Within r2SCAN meta-GGA, TaTiNb5Pd (Immm) is found to have an average DOS within approximately ±0.2 eV of the Fermi level of 1.261 states/eV per atom.
BaSrCo4P8 (P4/mmm) (+1% biaxial strain in the (001) plane) was studied in DFT (PBEsol), where its optical reflectance for 589 nm light equals 44.34 %, its refractive index at 589 nm equals 3.020, its extinction coefficient at 589 nm equals 2.354, its refractive index at 193 nm equals 2.099 and its extinction coefficient at 193 nm equals 1.817.
C8H10N2O6 (P1) (uniaxially strained by +2.4% along [100]) was studied in rVV10, where its volume equals 9.1 Å^3/atom. As measured, unstrained C8H10N2O6 (P1) has a volume of 9.63 Å³/atom (293 K, diffraction).
Within rev-vdW-DF2, MoTiS2Se2 (P-6m2) is found to have a volume of 19.6 Å^3/atom.
potassium pentachlorooxomolybdate(V) (I4mm) (uniaxially strained by -3% along [100]) was studied in HSE06 hybrid DFT, where its magnetic moment equals 0.11 μB/atom.
Within GFN1-xTB (tight binding), ordered Ge0.2Si0.8 (Imm2) is found to have a volume of 22.4 Å^3/atom.
Within HSE06 hybrid DFT, RbKTiCl6 (I-4) (cell parameters taken from RbKZrCl6) (remark: doubtful) is found to have a harmonic mean of the directional hole effective masses of 2.630 mₑ.
Within HISS, LaBi2O4Cl (P4/mmm) is found to have a calculated bandgap energy of 2.62 eV. In the lab, LaBi2O4Cl (P21/c) shows a band gap of 2.79 eV (powder, optical absorption edge).